Simulation summary

| crystal | symmetry | experiment | theory | result |
|---|---|---|---|---|
| Mo2Zn2Al7 | C2/m | - | r2SCAN | field gradient Vzz (Mo) 5.26 ×10²¹ V/m²; field gradient's asymmetry (Mo) 0.52; quadrupole coupling size (Mo) 2.80 MHz; highest NQR line (Mo) 0.801 MHz; field gradient Vzz (Zn) 8.81 ×10²¹ V/m²; field gradient's asymmetry (Zn) 0.10 |
| cubic double perovskite WCdSr₂O₆ | - | - | r2SCAN | energy above hull 69 meV/atom; cohesive energy 5.53 eV/atom; density 6.77 g/cm³; formation energy with spin-orbit coupling -2.559 eV/atom |
| CuAgF₃ | #74 | - | r2SCAN | site moments (Cu) 0.77 μB |
| beta-indium(II) selenide | - | InSe (gamma-rhombohedral, R3m): hole mass 0.17 m_e (along c, quoted measured value from earlier work) | r2SCAN+rVV10 | electron density of states mass 0.12 m_e; effective density of conduction states at 300 K 1.1e+18 per cm³; distance to the next conduction band 1.03 eV; hole mass 0.32 m_e; hole density of states mass 0.71 m_e; effective density of valence states at 300 K 1.5e+19 per cm³ |